Simulation summary

[DFT-r2SCAN] wakefieldite (YVO4), Nb-on-vanadium substitution (Nb_V), substituted fraction x = 1/6: lattice constant a = 7.151 angstrom, length of lattice vector c = 6.360 angstrom, mean distance between the dopant and its 4 nearest neighbours = 1.834 angstrom, volume change per atom = 1.582 %
[DFT-r2SCAN] monoclinic LaAgCu2F8 (No. 5): calculated widest band gap in the vicinity of the Fermi level = 3.254 eV, calculated E_gap (HOMO-LUMO) = 0.000 eV
[DFT-PBEsol] WRuNi2 (I-4m2): mean atomic volume = 12.4 Å³ per atom
[SCAN] In3Al3P5As (P1), Pb substituting for In (site 2 of 3), 1 in 6 (remark: doubtful: it includes the strain energy of another functional's geometry): substitution energy = 1.66 eV
[DFT-HSE06] hexagonal CaF2 (No. 189), neutral F vacancy (VF) (4-fold site), Ca-rich environment, 54 atoms per supercell: formation energy = 0.86 eV
[DSH] BaZrO3 (R-3c), Hf substituting for Zr, 1 in 6: calculated widest band gap in the vicinity of the Fermi level = 5.938 eV, calculated E_gap (HOMO-LUMO) = 5.938 eV; vs lab value: undoped BaZrO3 (Pm-3m): band gap = 4.93 eV (powder, diffuse reflectance)
[DFT-r2SCAN] rhombohedral Ti5Al2CN2 (No. 166): DOS within ~0.4 eV of E_F = 0.428 states/eV per atom
[DFT-r2SCAN] tetragonal RhCo2Ni (No. 139): calculated electronic band gap = 0.00 eV